Simulation summary

With PBE, we obtain for NiCoAl [F-43m] (-1.5% biaxial strain in the (001) plane) an electronic density of states near the Fermi level (within about 0.2 eV) of 1.538 states/eV per atom, an average Fermi velocity of 1.775 10⁵ m/s, a spin polarization ratio near the Fermi energy of -66.87 %, a largest single-site spin moment (m_max) of 0.878 μ_B, a strain energy Es of 2.573 meV/atom and a half-trace of the in-plane stress tensor (compression negative) of -1.721 GPa.

With r2SCAN, we obtain for TaRu3 [Pm-3m] (+1.5% uniaxial strain along [110], other dimensions held) an electronic density of states near the Fermi level (within about 0.2 eV) of 1.083 states/eV per atom, an average Fermi velocity of 4.941 10⁵ m/s, a strain energy Es of 4.846 meV/atom and an applied uniaxial stress (σ > 0 for tension) of 7.197 GPa.

Calculations on Nb3NiSi4 [Pm] with revPBE yield an electronic density of states near the Fermi level (within about 0.2 eV) of 0.495 states/eV per atom.

With LDA, we obtain for CoNiSi2 [Pmm2] (+3% shear strain between [001] and [010]) an electronic density of states near the Fermi level (within about 0.2 eV) of 0.453 states/eV per atom, an average Fermi velocity of 3.358 10⁵ m/s, a largest single-site spin moment (m_max) of 0.000 μ_B, a strain energy Es of 4.843 meV/atom and a shear stress of 4.761 GPa.

With GFN1-xTB (tight binding), we obtain for Si3C [R3m] (-1% uniaxial strain along [0001]) (remark: doubtful: it relaxed to a cell whose proportions differ from the given one's by over 8%) an electronic density of states near the Fermi level (within about 0.2 eV) of 0.092 states/eV per atom, a strain energy Es of 1.024 meV/atom and an applied uniaxial stress (σ > 0 for tension) of -2.290 GPa.

Calculations on Sr2ZrLaO6 [Fm-3m] with revPBE yield an electronic density of states near the Fermi level (within about 0.2 eV) of 0.722 states/eV per atom.

Calculations on In2Pb [Fm-3m] with SCAN (remark: doubtful) yield an electronic density of states near the Fermi level (within about 0.2 eV) of 0.238 states/eV per atom.

Calculations on Ta2Nb2CN3 [P3m1] with LDA yield an electronic density of states near the Fermi level (within about 0.2 eV) of 0.267 states/eV per atom.

With vdW-DF, we obtain for TiNbO4 [I-4m2] (-1.2% biaxial strain in the (001) plane) an electronic density of states near the Fermi level (within about 0.2 eV) of 0.602 states/eV per atom, a spin polarization ratio near the Fermi energy of 76.70 %, a largest single-site spin moment (m_max) of 0.472 μ_B, a strain energy Es of 2.661 meV/atom and a half-trace of the in-plane stress tensor (compression negative) of -2.542 GPa.

With PBE, we obtain for B2 CoAl [Pm-3m] (at 20 GPa) an electronic density of states near the Fermi level (within about 0.2 eV) of 0.365 states/eV per atom and an average Fermi velocity of 3.480 10⁵ m/s.

With PW91, we obtain for Ti2V [P-6m2] an electronic density of states near the Fermi level (within about 0.2 eV) of 1.454 states/eV per atom and an average Fermi velocity of 2.068 10⁵ m/s.

With PBEsol, we obtain for PtCoB2 [Pmn21] (on the lattice of FeCoB2) an electronic density of states near the Fermi level (within about 0.2 eV) of 0.536 states/eV per atom.

Calculations on Bi4P3Cl3 [Cm] with LDA yield an electronic density of states near the Fermi level (within about 0.2 eV) of 0.266 states/eV per atom.

Calculations on Pb4C3Ge [P-4m2] with PBEsol (remark: doubtful) yield an electronic density of states near the Fermi level (within about 0.2 eV) of 0.158 states/eV per atom.

Experiment gives LaCo2P2 (I4/mmm) an ordered moment of 0.44 μB (tetragonal ThCr2Si2-type, for Co, neutron powder diffraction). With PBE, we obtain for ThCr2Si2-type LaCo2P2 an electronic density of states near the Fermi level (within about 0.2 eV) of 0.723 states/eV per atom, a spin polarization ratio near the Fermi energy of 38.60 % and a largest single-site spin moment (m_max) of 0.389 μ_B.

With PBE, we obtain for TiNbRuAl [F-43m] (at 5 GPa) an electronic density of states near the Fermi level (within about 0.2 eV) of 1.292 states/eV per atom and an average Fermi velocity of 2.498 10⁵ m/s.